compound & symmetry & case & theory & calculated VBM–CBM gap [eV] & measured \\
\hline
pyrite-type MgTe$_2$ & Pa$\bar{3}$ & - & HSE06@PBE & 1.69 & - \\
LuAlH$_6$ & R$\bar{3}$m & at 2 GPa & r²SCAN+D4 & 2.57 & - \\
WMo3Se8 & P-6m2 & - & LDA & 0.71 & - \\
GeAs2S2Te2 & Pmm2 & at 0.5 GPa & GAM & 0.00 & - \\
Al$_6$NP$_4$As & P3m1 & at 2 GPa & r²SCAN & 0.71 & - \\
ScB$_4$As$_5$ & I$\bar{4}$ & - & HSE06 & 1.79 & - \\
In$_6$Al$_3$GaP$_{10}$ & Pm & (100) in-plane biaxial strain of -1.5% & HSE06 & 1.91 & - \\
BiO$_2$ & I4$_1$/amd & - & HSE06 & 0.00 & BiO2 (C2/c): optical gap 2.0 eV (at an unstated temperature) \\
CSe2 & P42/mnm & started as P41212 & SG4 & 1.83 & - \\
HfCdGa$_2$ & P4/mmm & - & HSEsol & 0.00 & - \\
BiTiO$_3$ & P6$_3$/mmc & using the GdTiO$_3$ cell parameters & PBEsol & 0.00 & - \\
Sr2HfPtO6 & C2/m & at 10 GPa & SOGGA & 1.91 & - \\